{"formula": "thortveitite-type In2Ge2O7", "sg": "C2/m", "case": "(110) surface, 16.0 Å film", "xc": "HSE06@PBE", "E_vac − E_VBM [eV]": 8.79}
{"formula": "(110)-oriented InP surface", "case": "8.4 Å thick film", "xc": "DFT-r2SCAN", "E_vac − E_VBM [eV]": 5.48, "measured": "ionisation energy = 5.68 eV (single crystal, (110) face, photoelectric threshold)"}
{"formula": "(0001)-oriented InScO3 surface", "sg": "R-3, no. 148", "case": "14.2 Å thick film", "xc": "DFT-HSE06", "E_vac − E_VBM [eV]": 7.13}
{"formula": "TiO2(B)", "case": "(110) facet, 7.1 Å thick film", "xc": "DFT-PBE", "E_vac − E_VBM [eV]": 7.23, "measured": "TiO2 (P42/mnm): ionisation energy = 8.2 eV ((110) face)"}
{"formula": "(001)-oriented α-cristobalite GeO2 surface", "sg": "P4_12_12, no. 92", "case": "9.1 Å thick film", "xc": "HSE03", "E_vac − E_VBM [eV]": 9.17}
{"formula": "(001)-oriented ordered Hf0.5Zr0.5O2 surface", "sg": "P2_1, no. 4", "case": "15.6 Å thick film", "xc": "WC", "E_vac − E_VBM [eV]": 4.25}
{"formula": "(001)-oriented B1 SrS surface", "case": "12.1 Å thick film", "xc": "DFT-PBE", "E_vac − E_VBM [eV]": 4.57}
{"formula": "(11-20)-oriented Cd3S2Se surface", "sg": "P3m1, no. 156", "case": "6.4 Å thick film", "xc": "rev-vdW-DF2", "E_vac − E_VBM [eV]": 5.98}
{"formula": "HfGeTe4", "sg": "Cmc21", "case": "(110) surface, 7.7 Å film", "xc": "vdW-DF-cx", "E_vac − E_VBM [eV]": 4.76}
{"formula": "In3PAsSb", "sg": "P3m1", "case": "(11-20) surface, 6.5 Å film", "xc": "HSE03", "E_vac − E_VBM [eV]": 5.18}
{"formula": "(010)-oriented HfLi2O3 surface", "sg": "C2/c, no. 15", "case": "13.4 Å thick film", "xc": "DFT-PBEsol", "E_vac − E_VBM [eV]": 5.50}
{"formula": "(100)-oriented ZrSe2 surface", "sg": "Pca2_1, no. 29", "case": "6.7 Å thick film", "xc": "HSE06@PBE", "E_vac − E_VBM [eV]": 4.50, "measured": "ZrSe2 (P-3m1): ionisation energy = 6.12 eV (single crystal, (001) face, photoemission)"}
{"formula": "orthorhombic GeS", "sg": "Pnma", "case": "sheet, 3 layers", "xc": "rev-vdW-DF2", "E_vac − E_VBM [eV]": 5.10, "measured": "GeS (orthorhombic layered, Pnma): ionisation energy = 5.74 eV (XPS)"}
{"formula": "AlAs", "case": "(110) film, about 14 Å thick, with Sb for the outermost As", "xc": "DFT-PBE", "E_vac − E_VBM [eV]": 4.53}
{"formula": "ordered SnS1.5Se0.5", "sg": "Cm, no. 8", "case": "two-dimensional crystal, thickness 1 layer", "xc": "PBE+D3(BJ)", "remark": "doubtful", "E_vac − E_VBM [eV]": 6.22}
{"formula": "(110)-oriented Cs2SiF6 surface", "sg": "Fm-3m, no. 225", "case": "6.3 Å thick film", "xc": "HSE06@PBE", "E_vac − E_VBM [eV]": 9.47}
{"formula": "SnPt2Se6", "sg": "C2/m", "case": "sheet, 2 layers", "xc": "PBE+D3(BJ)", "E_vac − E_VBM [eV]": 5.12}
{"formula": "(010)-oriented monoclinic Ga2S3 surface", "sg": "Cc, no. 9", "case": "6.3 Å thick film", "xc": "PBE0@PBE", "E_vac − E_VBM [eV]": 7.47}
{"formula": "PtHfS4", "sg": "P2/m, no. 10", "case": "two-dimensional crystal, 2-layer", "xc": "PW91", "remark": "doubtful: the cells may differ in a second way, such as a distortion that only some of them made, so their differences needn't come from the stated change", "E_vac − E_VBM [eV]": 6.25}
{"formula": "Cd2I3Cl", "sg": "R-3m", "case": "sheet, 3 layers", "xc": "PBEsol+D3", "E_vac − E_VBM [eV]": 6.29}
{"formula": "(100)-oriented AlKF4 surface", "sg": "I-4m2, no. 119", "case": "11.0 Å thick film", "xc": "PW91", "E_vac − E_VBM [eV]": 8.78}
{"formula": "(100)-oriented tetragonal HfO2 surface", "case": "8.9 Å thick film", "xc": "DFT-PBEsol", "E_vac − E_VBM [eV]": 5.11}
{"formula": "(11-20)-oriented ordered Sc0.75Al0.25N surface", "sg": "R-3m, no. 166", "case": "6.2 Å thick film", "xc": "DFT-PBEsol", "E_vac − E_VBM [eV]": 3.70}
{"formula": "(11-20)-oriented CuPt-ordered In0.5Ga0.5Sb surface", "case": "9.1 Å thick film", "xc": "DFT-PBE", "E_vac − E_VBM [eV]": 4.57}
{"formula": "(10-10)-oriented AcN surface", "sg": "P6_3mc, no. 186", "case": "3.7 Å thick film", "xc": "DFT-r2SCAN", "E_vac − E_VBM [eV]": 1.94}
{"formula": "(100)-oriented alpha-cristobalite SiO2 surface", "case": "7.5 Å thick film", "xc": "DFT-PBEsol", "E_vac − E_VBM [eV]": 8.02, "measured": "SiO2 (amorphous): ionisation energy = 9.4 eV"}
{"formula": "akimotoite (MgSiO3)", "sg": "R-3, no. 148", "case": "(0001) facet, 9.2 Å thick film", "xc": "PBE0@PBE", "E_vac − E_VBM [eV]": 6.86}
{"formula": "(110)-oriented rock-salt PbS surface", "case": "8.5 Å thick film", "xc": "DFT-PBE", "E_vac − E_VBM [eV]": 4.66, "measured": "PbS (Fm-3m): ionisation energy = 5 eV (photoemission threshold)"}
{"formula": "PbSnBr6", "sg": "R3", "case": "sheet, 2 layers", "xc": "DFT-r2SCAN", "remark": "doubtful", "E_vac − E_VBM [eV]": 7.32}
{"formula": "(110)-oriented zinc-blende HfC surface", "sg": "F-43m, no. 216", "case": "7.1 Å thick film", "xc": "DFT-r2SCAN", "E_vac − E_VBM [eV]": 3.42}
{"formula": "(100)-oriented ordered PbTe0.25S0.25Se0.5 surface", "sg": "I4/mmm, no. 139", "case": "15.4 Å thick film", "xc": "DFT-PBEsol", "E_vac − E_VBM [eV]": 4.28}
{"formula": "ordered In0.5Ga0.5Se", "sg": "P6_3mc, no. 186", "case": "two-dimensional crystal, thickness 1 layer", "xc": "r2SCAN+D3(BJ)", "remark": "doubtful", "E_vac − E_VBM [eV]": 6.36}